Calculated properties

Formula  Space group  Case  Method  Remark  Result  expt.
Zr2HfBa3O9  Cmmm, No. 65  +3% biaxial strain parallel to (001)  GGA-PBEsol  doubtful  hole mass (harmonic mean over directions) 1.224 m_e  -
MgBeSe2  P63mc  -  PBEsol+D3(BJ)  doubtful  lowest optical phonon at the zone centre (negative if imaginary) 35.14 cm⁻¹  -
ZrW3Si2Ge2  Pmm2  on the lattice of ZrTi3Si2Ge2  GGA-PBEsol  -  mean distance to the nearest neighbour 2.639 Å; mean distance from the W site to its 12 nearest neighbours 2.841 Å  -
rhombohedral NbKO3  R3m, No. 160  -  revPBE  -  volume 14 Å³ per atom  NbKO3 (P4mm): volume = 12.98 Å³/atom (diffraction)
Ni5LiF12  Cmmm, No. 65  -  PBE+U  -  energy of formation -2.3 eV per atom  -
FeCo  Cmmm, No. 65  under uniaxial strain of +0.75% in the [001] direction  LDA  -  density of states within about 0.2 eV of the Fermi level 0.963 states/eV per atom; mean Fermi velocity 3.402 10⁵ m/s; spin polarisation near the Fermi level -64.18 %; largest spin moment on one atom 2.545 μB; energy relative to the unstrained cell 0.509 meV/atom; uniaxial stress, positive in tension 2.093 GPa  unstrained FeCo (CuZn type, Pm-3m): ordered moment = 3 μB (for Fe, ordered state)
B27 TiSi  -  under uniaxial strain of +0.75% in the [001] direction  GGA-PBE  -  lattice constant a 6.520 Å; lattice constant b 3.642 Å; lattice constant c 5.045 Å; density 4.212 g/cm³; mean distance to the nearest neighbour 2.494 Å; shortest distance from Si to its first shell of neighbours 2.408 Å  TiSi (Pnma): a = 6.55, b = 3.64, c = 4.99 Å (published cell of synthetic TiSi, on the paper's own axes); unstrained TiSi (yeite, FeB type, Pnma): density = 4.24 g/cm³ (single crystal, calculated from EBSD cell and empirical formula)
Ge4SSeTe2  Pm, No. 6  -2% biaxial strain parallel to (001)  rev-vdW-DF2  -  energy relative to the unstrained cell 6.278 meV/atom; mean in-plane stress, positive in tension -1.980 GPa  -
ordered W0.5Mo0.5  Cmmm, No. 65  under uniaxial strain of +1.5% in the [001] direction  LAK  -  volume 16 Å³ per atom  -
Pt2SnS6  -  two-dimensional (2D) nanosheet  r²SCAN  -  computed smallest direct gap 2.125 eV  -
ScGaLi2O4  C2/m, No. 12  -  LDA  -  mean electron mass 0.47 electron masses  -
Al4Co2RhRu  Pmm2, No. 25  under uniaxial strain of -0.8% in the [010] direction  GGA-PBEsol  -  lattice constant a 2.935 Å; lattice constant b 4.063 Å; lattice constant c 16.38 Å; density 7.307 g/cm³; mean distance to the nearest neighbour 2.474 Å; shortest distance from Rh to its first shell of neighbours 2.506 Å  -
ZrGeO4  Cmmm, No. 65  -  PBEsol0  -  computed band gap 3.7 eV  -
Pb2ZrTiO6  P4mm  -  r²SCAN  -  volume 14 Å³ per atom  -
B1 BaSe  -  +2.4% biaxial strain parallel to (001)  GGA-PBEsol  -  volume 37 Å³ per atom  unstrained BaSe (Fm-3m): volume = 35.94 Å³/atom (diffraction)
TiSnBa2O6  P4/mmm, No. 123  under uniaxial strain of +0.5% in the [100] direction  rigid-ion Morse (force field)  -  energy relative to the unstrained cell 0.183 meV/atom; uniaxial stress, positive in tension 0.868 GPa  -
GaYN2  P3m1, No. 156  lattice parameters set to InGaN2 values  rSCAN  -  computed smallest direct gap 2.112 eV  -
Mg3FeS8  R-3, No. 148  (11-20)-plane biaxial strain: -4.5%, cell clamped out of plane  GGA-PBEsol  -  computed smallest direct gap 0.761 eV  -
IrGa2  P4/mmm, No. 123  -  SevenNet-l3i5 (machine-learned potential)  -  bulk modulus 140 GPa  -
In3Ga2P5  R3m  +1.5% uniaxial strain along [11-20]  GFN1-xTB (tight binding)  -  volume 25 Å³ per atom  -
CoTi  Pm-3m, No. 221  lattice parameters set to TiOs values  GGA-PBEsol  -  elastic constant C12 63.28 GPa; elastic constant C44 48.94 GPa; largest spin moment on one atom 1.018 μB; Poisson's ratio (Hill average) 0.281; longitudinal speed of sound in a polycrystal 5.304 km/s; transverse speed of sound in a polycrystal 2.930 km/s  unstrained CoTi (Pm-3m): C12 = 129 GPa (rectangular parallelepiped resonance), C44 = 68 GPa (rectangular parallelepiped resonance)
ordered Ge0.25Sn0.75O2  Cmmm, No. 65  -  GGA-PBE  -  hole mass (harmonic mean over directions) 1.489 m_e  -
Al2YLaO6  R32, No. 155  +0.8% biaxial strain parallel to (0001)  GGA-PBEsol  -  strain normal to the (0001) plane -0.395 %  -
ordered ZnS0.5Se0.5  Cm, No. 8  -  GGA-PBEsol  -  mean electron mass 0.13 electron masses  -